First-principles data

* LaYAl2O6 in P4/mmm, No. 123, +0.8% uniaxial strain along [001]: PBE0@PBE computed minimum direct band gap 5.680 eV
* HfNi2Si2 in I4/mmm, +1.2% biaxial strain in the (001) plane: PET-OMAD-S (machine-learned potential) ΔE vs. the undeformed cell 1.736 meV/atom, ⟨σ_∥⟩ (tension positive) 1.787 GPa
* GeSb2Te4 in I-4m2: RPBE computed bandgap energy 0.00 eV
* BaNi2As2 in C2/m, No. 12: DFT (PBE) V/N 20.5 Å3/atom
* WCrN in P4/nmm, No. 129, +2% uniaxial strain along [110]: DFT (PBEsol) density of states within about 0.2 eV of the Fermi energy 0.511 states/eV per atom, ΔE vs. the undeformed cell 7.533 meV/atom, σ_uniaxial (tensile > 0) 11.73 GPa
* corundum V2O3: DFT (PBEsol) ΔE_f -2.40 eV/atom [measured: formation enthalpy = -1219 kJ/mol, or -2.526 eV/atom (298 K, Kubaschewski thermochemical tables)]
* Hf2Zr4C3N3 in Cm, No. 8, on the lattice of Hf2Ti4C3N3: DFT (r2SCAN) density of states within about 0.4 eV of the Fermi energy 0.214 states/eV per atom
* Zn5Sn in R32, No. 155: PET-OMAD-S (machine-learned potential) V/N 17.4 Å3/atom
* LuTaO4 in P21, No. 4: DFT (PBE) calculated density 9.880 g/cm^3, average distance from each atom to its closest neighbor 2.039 Å, lattice parameter a 5.147 Å, b-axis lattice constant 5.175 Å, c-axis length 5.363 Å, ∠(a, c) of the conventional cell 98.87 degrees [measured: LuTaO4 (phase not stated): density = 9.75 g/cm³]
* AlScInN3 in Imm2, No. 44: DFT (PBE) (remark: doubtful: it includes the strain energy of another functional's geometry) ΔE_f -0.83 eV/atom
* LuNbO4 in P21: revPBE (remark: doubtful: it includes the strain energy of another functional's geometry) ΔE_f -2.87 eV/atom
* tetragonal WSi2, -1.5% biaxial strain in the (001) plane: DFT (PBEsol) computed bandgap energy 0.00 eV [measured: WSi2 (hexagonal, P6222): band gap = 0.4 eV (film, from temperature dependence of resistivity, resistivity versus temperature)]
* GaSe, atomically thin sheet, +2% biaxial strain in its plane: DFT (r2SCAN) frequency of the lowest Γ-point optical mode (negative values denote imaginary frequencies) 56.06 1/cm
* Sc2SeTe2, atomically thin sheet, +2% uniaxial strain in its plane, at right angles to a shortest lattice vector: DFT (PBE) (remark: doubtful) electron effective mass m* 0.56 m₀
* In4GaPSb4 in Cm, No. 8: MACE-MPA-0 (machine-learned potential) (remark: without LO-TO splitting) highest Γ-point phonon frequency 309 1/cm
* Zr2SSe2Te, atomically thin sheet, -1% biaxial strain in its plane: DFT (r2SCAN) (remark: doubtful) density of states within about 0.2 eV of the Fermi energy 0.107 states/eV per atom
* C54-TiSi2, +1% uniaxial strain along [001]: PET-OMat-S (machine-learned potential) V/N 14.2 Å3/atom [measured: unstrained TiSi2 (Fddd): volume = 14.14 Å³/atom (diffraction)]
* rock-salt SnP in Fm-3m, No. 225: DFT (r2SCAN) V/N 21.4 Å3/atom
* Pb2TaSnO6 in Fm-3m, No. 225: DFT (PBEsol) ΔE_f -1.79 eV/atom
* HfMoSe5 in I4mm, No. 107, at 3 GPa: revPBE density of states within about 0.2 eV of the Fermi energy 0.603 states/eV per atom
* Ga2AlAs3 in P3m1: DFT (PBEsol) electron effective mass m* 0.06 m₀
* Se in P3121, No. 152: PBE+D3(BJ) lattice parameter a 4.062 Å, c-axis length 5.133 Å, calculated density 5.363 g/cm^3, average distance from each atom to its closest neighbor 2.444 Å, shortest interatomic distance involving Se 2.444 Å [measured: a = 4.364, c = 4.959 Å (trigonal A8, 298 K), density = 4.81 g/cm³ (hexagonal chains, 298 K)]
* HfTiC2 in Pmmn: DFT (r2SCAN) (remark: doubtful: it includes the strain energy of another functional's geometry) ΔE_f -1.06 eV/atom
* NaYAsBr in R3m, No. 160: PBEsol0 computed bandgap energy 3.33 eV